DFT results

trigonal Au₂CuInSn [#156]
functional: PET-OMAD-S (machine-learned potential)
elastic constant C44: 21.27 GPa
Poisson's ratio (Hill average): 0.426
longitudinal speed of sound in a polycrystal: 3.040 km/s
transverse speed of sound in a polycrystal: 1.094 km/s
elastic Debye temperature: 137.7 K

cubic ZrSi [#225]
functional: DFT-PBEsol
elastic constant C44: 21.54 GPa

trigonal GeSi₄C₅ [#156]
functional: PET-OMAD-S (machine-learned potential)
elastic constant C44: 143.7 GPa

rhombohedral Ge₄S₇Se [#160]
functional: MACE-MPA-0 (machine-learned potential)
elastic constant C44: 27.06 GPa

Mg5S4Se [R3m]
functional: PET-OMat-S (machine-learned potential)
elastic constant C44: 15.57 GPa

tetragonal Te₂MoO₉ [#123]
functional: PET-OMat-S (machine-learned potential)
elastic constant C44: 73.51 GPa
Poisson's ratio (Hill average): 0.184
longitudinal speed of sound in a polycrystal: 8.160 km/s
transverse speed of sound in a polycrystal: 5.077 km/s
elastic Debye temperature: 692.1 K

rhombohedral Sn₄PbGe₅ [#160]
functional: MACE-MPA-0 (machine-learned potential)
elastic constant C44: 11.35 GPa
Poisson's ratio (Hill average): 0.343
longitudinal speed of sound in a polycrystal: 3.263 km/s
transverse speed of sound in a polycrystal: 1.594 km/s
elastic Debye temperature: 171.8 K

hexagonal InP [#186], same cell size and shape as InAs
functional: PET-OMat-S+D3(BJ) (machine-learned potential)
elastic constant C44: 26.31 GPa
Poisson's ratio (Hill average): 0.159
longitudinal speed of sound in a polycrystal: 4.202 km/s
transverse speed of sound in a polycrystal: 2.675 km/s
elastic Debye temperature: 286.3 K
experiment: unstrained InP (F-43m): Poisson's ratio = 0.292 (isotropic average of measured elastic constants), transverse speed of sound = 3.1 km/s, Debye temperature = 422 K (300 K, calorimetric); unstrained InP (zincblende, F-43m): longitudinal speed of sound = 5.13 km/s (300 K)

rhombohedral Cd₅Zn₃SSe₇ [#160]
functional: Stillinger-Weber (force field)
elastic constant C44: 25.90 GPa

cubic RuTi [#221], same cell size and shape as RuAl
functional: DFT-PBEsol
elastic constant C44: 117.0 GPa
Poisson's ratio (Hill average): 0.302
longitudinal speed of sound in a polycrystal: 7.283 km/s
transverse speed of sound in a polycrystal: 3.879 km/s
elastic Debye temperature: 545.6 K

InB2AlN4 [P3m1]
functional: MACE-MPA-0 (machine-learned potential)
elastic constant C44: 41.67 GPa

trigonal GaAlNP [#156]
functional: SevenNet-l3i5 (machine-learned potential)
elastic constant C44: 26.75 GPa
Poisson's ratio (Hill average): 0.346
Vickers hardness (empirical estimate): 4.542 GPa
longitudinal speed of sound in a polycrystal: 5.794 km/s
transverse speed of sound in a polycrystal: 2.810 km/s
elastic Debye temperature: 377.6 K

rhombohedral ScGaAl₂S₆ [#146]
functional: PET-MAD-S 1.6 (machine-learned potential)
elastic constant C44: 37.76 GPa
Poisson's ratio (Hill average): 0.317
longitudinal speed of sound in a polycrystal: 6.714 km/s
transverse speed of sound in a polycrystal: 3.477 km/s
elastic Debye temperature: 438.1 K

Mg2PBr [P3m1]
functional: PET-MAD-S 1.6 (machine-learned potential)
elastic constant C44: 10.22 GPa
Poisson's ratio (Hill average): 0.311
longitudinal speed of sound in a polycrystal: 5.245 km/s
transverse speed of sound in a polycrystal: 2.746 km/s
elastic Debye temperature: 322.2 K

trigonal In₂GaAs₃ [#156]
functional: DFT-PBEsol
elastic constant C44: 26.59 GPa

hexagonal Pt₆SiGe₂ [#174]
functional: PET-OMat-S (machine-learned potential)
elastic constant C44: 54.56 GPa

trigonal Cu₂InGaO₄ [#164]
functional: SevenNet-l3i5+D3(BJ) (machine-learned potential)
elastic constant C44: 24.75 GPa
Poisson's ratio (Hill average): 0.364
longitudinal speed of sound in a polycrystal: 5.750 km/s
transverse speed of sound in a polycrystal: 2.657 km/s
elastic Debye temperature: 384.5 K

trigonal Hg₂STe [#156]
functional: DFT-PBEsol
elastic constant C44: 10.82 GPa
Poisson's ratio (Hill average): 0.378
longitudinal speed of sound in a polycrystal: 2.880 km/s
transverse speed of sound in a polycrystal: 1.276 km/s
elastic Debye temperature: 138.0 K

GaVC2 [R3m]
functional: PET-MAD-S 1.6 (machine-learned potential)
elastic constant C44: 50.41 GPa
Poisson's ratio (Hill average): 0.327
longitudinal speed of sound in a polycrystal: 7.142 km/s
transverse speed of sound in a polycrystal: 3.622 km/s
elastic Debye temperature: 527.9 K

rhombohedral Ca₃Zn₂O₅ [#166]
functional: MACE-MPA-0 (machine-learned potential)
elastic constant C44: 48.82 GPa

Pb3S2Se [P-3m1]
functional: DFT-PBEsol
elastic constant C44: 50.27 GPa
Poisson's ratio (Hill average): 0.266
longitudinal speed of sound in a polycrystal: 3.550 km/s
transverse speed of sound in a polycrystal: 2.003 km/s
elastic Debye temperature: 222.7 K

trigonal Cd₄S₃Te [#156]
functional: PET-MAD-S 1.6 (machine-learned potential)
elastic constant C44: 13.55 GPa
Poisson's ratio (Hill average): 0.367
longitudinal speed of sound in a polycrystal: 3.818 km/s
transverse speed of sound in a polycrystal: 1.750 km/s
elastic Debye temperature: 194.5 K

MnFePd2 [I-4m2]
functional: PET-OMat-S (machine-learned potential)
remark: not the ground state
elastic constant C44: 66.63 GPa
Poisson's ratio (Hill average): 0.335

rhombohedral Mg₃Zn₄O₇ [#160]
functional: rigid-ion Morse (force field)
elastic constant C44: 29.67 GPa
Poisson's ratio (Hill average): 0.385
longitudinal speed of sound in a polycrystal: 6.403 km/s
transverse speed of sound in a polycrystal: 2.769 km/s
elastic Debye temperature: 408.6 K

hexagonal Co₃Pd [#187]
functional: EAM (force field)
elastic constant C44: 52.89 GPa
Poisson's ratio (Hill average): 0.355
longitudinal speed of sound in a polycrystal: 5.132 km/s
transverse speed of sound in a polycrystal: 2.431 km/s
elastic Debye temperature: 353.6 K

GaAlN2 [P4/mmm], on the lattice of ScAlN2
functional: PET-OMat-S (machine-learned potential)
elastic constant C44: 201.9 GPa

InAuSb2 [P3m1]
functional: PET-OMat-S (machine-learned potential)
elastic constant C44: 5.49 GPa
Poisson's ratio (Hill average): 0.426
longitudinal speed of sound in a polycrystal: 2.731 km/s
transverse speed of sound in a polycrystal: 0.979 km/s
elastic Debye temperature: 103.1 K

rhombohedral LiScS₂ [#166]
functional: PET-OMat-S (machine-learned potential)
elastic constant C44: 24.31 GPa
Poisson's ratio (Hill average): 0.238
longitudinal speed of sound in a polycrystal: 6.125 km/s
transverse speed of sound in a polycrystal: 3.593 km/s
elastic Debye temperature: 452.5 K

trigonal In₃Ga₂ScN₆ [#156]
functional: PET-OMAD-S (machine-learned potential)
elastic constant C44: 46.34 GPa

tetragonal Ba₂CaMoO₆ [#87]
functional: PET-OMAD-S (machine-learned potential)
elastic constant C44: 34.34 GPa
Poisson's ratio (Hill average): 0.308

trigonal Zn₆S₂Se₃Te [#156]
functional: Stillinger-Weber (force field)
elastic constant C44: 29.89 GPa

ilmenite-type ZnGeO₃ [#148]
functional: rigid-ion Morse (force field)
elastic constant C44: 57.18 GPa